Simulation summary

compound	symmetry	system	theory	remark	result	measured
FeB-type LaSi	Pnma	(010) surface, 8.0 Å film	WC	-	density of states within about 0.2 eV of the Fermi level 0.746 states/eV per atom	-
NbMoAs2	P21/m	(010) surface, 3.5 Å film	GGA-PBE	-	surface energy 1.2 J/m2	-
tetragonal AlIn$_{2}$As$_{3}$	I$\bar{4}$m2, #119	(100) facet, 6.3 Å slab	LDA	doubtful: it includes the strain energy of another functional's geometry	surface energy 0.8 J/m2	-
trigonal Mg$_{2}$H$_{2}$O$_{3}$	P$\bar{3}$m1, #164	-	optB88-vdW	-	volume 9 Å³/atom	-
trigonal SnZrS$_{3}$Se	P3m1, #156	neutral S-on-Se antisite (S$_{\mathrm{Se}}$), simulation box of 24 atoms	PBE+D3(BJ)	-	mean outward shift of the defect site's first shell of neighbours -0.025 Å; largest shift of a host atom 0.026 Å	-
monoclinic GaScY$_{2}$N$_{4}$	C2/m, #12	-	GGA-PBEsol	-	formation energy -1.4 eV/atom	-
hexagonal NiFeP	P$\bar{6}$2m, #189	As substituting for P (As$_{\mathrm{P}}$) (next to 3 Fe and 6 Ni), 16.7% As doping	revTPSS	-	density of states within about 0.4 eV of the Fermi level 0.600 states/eV per atom; spin polarisation near the Fermi level -44.02 %; net spin moment of the cell 7.958 μB; largest spin moment on one atom 1.457 μB	-
Cd3HgMgSe5	Cm	-	GGA-PBEsol	-	hole mass (harmonic mean over directions) 0.142 m_e	-
orthorhombic ZnMgGe$_{4}$O$_{10}$	Amm2, #38	neutral Ge vacancy (V$_{\mathrm{Ge}}$) (site 2 of 2), simulation box of 48 atoms	GGA-PBE	-	net spin moment of the cell 2 μB; largest spin moment on one atom 0.822 μB	-
α-potassium bifluoride	I4/mcm, #140	-	r²SCAN	-	volume 13 Å³/atom	volume 13.68 Å³/atom (diffraction)
monoclinic SnSiGe$_{2}$O$_{8}$	C2, #5	-	GGA-PBEsol	-	static dielectric constant 6	-
ZnO	F-43m	(110) surface, 11.3 Å film	r²SCAN	-	ionization potential 6.1 eV	ZnO (P63mc): ionisation energy 7.4 eV
CuPt-ordered GaAs$_{0.5}$Sb$_{0.5}$	-	-	r²SCAN	doubtful	density of states within about 0.2 eV of the Fermi level 0.013 states/eV per atom	-
trigonal ordered CdSe$_{0.5}$Te$_{0.5}$	P3m1, #156	(11$\bar{2}$0) facet, 6.7 Å slab	HSE06@PBE	-	electron affinity 3.7 eV	-
tetragonal tin dioxide	I$\bar{4}$2d, #122	(110) facet, 10.3 Å slab	PBE+D3(BJ)	doubtful: it includes the strain energy of another functional's geometry	surface energy 0.4 J/m2	-
monoclinic ordered Ga$_{0.6}$Al$_{0.4}$P	Cm, #8	(010) facet, 5.7 Å slab	HSE06@PBE	-	calculated band gap 1.1 eV	-